Computed values

| formula | symmetry | system | functional | remark | result | observed |
|---|---|---|---|---|---|---|
| AsSbSe3 | - | isolated sheet | SevenNet-l3i5 (machine-learned potential) | - | lowest zone-center optical phonon frequency (negative if imaginary) 38.02 cm-1 | - |
| CoCuYBaO5 | P4mm, #99 | under uniaxial strain of +3% in the [100] direction | PBEsol | doubtful | magnetic moment per atom 0.03 μ_B/atom | - |
| ZnPb2SeTe2 | P3m1, #156 | external pressure of 3 GPa | PBE | - | V/N 28.5 A^3/atom | - |
| TiCdSb2 | P3m1, #156 | with the lattice vectors of CdZrSb2 | PBEsol | - | average vF 2.136 10⁵ m/s | - |
| SnGeS2 | - | sheet, +1.5% uniaxial strain in its plane, at right angles to a shortest lattice vector | HSE06@PBE | - | theoretical minimum direct band gap 2.096 eV | - |
| RuNiGe2 | Pmn21 | at 15 GPa | rSCAN | - | theoretical energy band gap 0.00 eV | - |
| Ru4Ge3Si | R3, #146 | - | PET-MAD-S 1.6+D3(BJ) (machine-learned potential) | - | lowest zone-center optical phonon frequency (negative if imaginary) 110.7 cm-1 | - |
| Pd3Gd2Si5 | Ibam, #72 | - | PBE+U | - | lattice parameter along the a axis 9.983 angstrom; b-axis lattice constant 11.68 angstrom; cell length c 5.948 angstrom | - |
| NiPdGeSi | Pm, #6 | - | r2SCAN | - | DOS near EF (about ±0.2 eV) 0.266 states/eV per atom | - |
| KLaTi2O6 | I-42m | - | PW91 | - | theoretical energy band gap 2.01 eV | - |
| TiTaN2 | P-6, #174 | - | PBEsol | - | V/N 10.7 A^3/atom | - |
| Li3Ni3AgO8 | R-3m | +3% biaxial strain in the (0001) plane | SevenNet-l3i5 (machine-learned potential) | - | energy difference ΔE with respect to the unstrained lattice 10.10 meV atom⁻¹; mean in-plane stress (negative in compression) 5.331 GPa | - |
| In6AsSb5 | P3m1, #156 | (0001) plane strained biaxially by +3% | PBEsol | - | energy difference ΔE with respect to the unstrained lattice 15.64 meV atom⁻¹; mean in-plane stress (negative in compression) 2.419 GPa | - |
| KH2PO3Se | Cm, #8 | - | PBEsol | - | enthalpy of formation -1.55 eV atom⁻¹ | - |
| L12 Pt3Ag | - | under uniaxial strain of -3% in the [001] direction | PBE | - | DOS near EF (about ±0.2 eV) 0.951 states/eV per atom; average vF 4.022 10⁵ m/s; energy difference ΔE with respect to the unstrained lattice 4.743 meV atom⁻¹; uniaxial normal stress (compression negative) -2.962 GPa | - |
| Cu3CSe | Pmmm, #47 | +1.5% axial strain along [100] at fixed cross-section | SevenNet-l3i5 (machine-learned potential) | - | energy difference ΔE with respect to the unstrained lattice 1.332 meV atom⁻¹; uniaxial normal stress (compression negative) 1.972 GPa | - |
| CrMoCN | P3m1 | - | PBEsol | - | lattice parameter along the a axis 2.973 angstrom; cell length c 5.690 angstrom; density 6.631 g/cm3; ⟨dNN⟩ 1.869 angstrom; shortest Cr–X distance (X in the first shell) 1.810 angstrom; d_max from Cr to its first coordination shell 1.887 angstrom | - |
| Ge3ZrSn2O9 | P-3m1, #164 | - | SevenNet-0 (machine-learned potential) | - | V/N 14.4 A^3/atom | - |
| NiTiSi4 | P4/mmm, #123 | - | LDA | - | enthalpy of formation -0.45 eV atom⁻¹ | - |
| HfMo2 | Fd-3m | - | TPSS | - | DOS near EF (about ±0.2 eV) 0.524 states/eV per atom | - |
| WS2 | - | isolated sheet, biaxial in-plane strain ε = +3% | PBE | - | energy difference ΔE with respect to the unstrained lattice 26.27 meV atom⁻¹; average in-plane stress σ2D (+ tensile, − compressive) 4.723 N/m | - |
| Ge2BC2 | I4/mmm, #139 | - | r2SCAN | - | lowest zone-center optical phonon frequency (negative if imaginary) -313.6 cm-1 | - |
| B2 MnNi | Pm-3m | +2.4% biaxial strain in the (110) plane | PBEsol | not the ground state | magnetic moment per atom 0.00 μ_B/atom | - |
| Nb4TaZrN6 | P3m1, #156 | external pressure of 5 GPa | PW91 | - | theoretical energy band gap 0.00 eV | - |
| AlB3N3As | P3m1, #156 | - | PBE+D3(BJ) | - | V/N 11.0 A^3/atom | - |
| Zr2CO | P4/mmm, #123 | - | r2SCAN | - | DOS near EF (about ±0.2 eV) 0.356 states/eV per atom; average vF 7.619 10⁵ m/s; shear modulus (VRH average) 139.5 GPa; modulus of elasticity (Hill average) 348.4 GPa; stiffness matrix element C11 398.0 GPa; stiffness matrix element C12 199.9 GPa | - |
| SnZnO2 | P4mm | at 2 GPa | HSE06@PBE | - | theoretical energy band gap 1.58 eV | - |
| Zr2S3Se | - | sheet, -0.8% biaxial strain in its plane | LDA+SOC | - | E_vac − E_VBM 6.83 eV | - |
| Zr3HfO8 | P-4m2, #115 | (001) plane strained biaxially by -1.5% | PBEsol | doubtful | directional harmonic mean hole mass ⟨1/mh*⟩⁻¹ 1.155 m_0 | - |
| GeSnO4 | P-4m2, #115 | - | PBEsol | - | V/N 10.6 A^3/atom | - |
| AuCu3-type YIn3 | Pm-3m | - | r2SCAN | - | incompressibility 60 GPa | - |
| tetragonal YOF | P4/nmm, #129 | - | HSE06@PBE | - | theoretical minimum direct band gap 6.909 eV | YOF (R-3m): band gap 7.2 eV (powder) |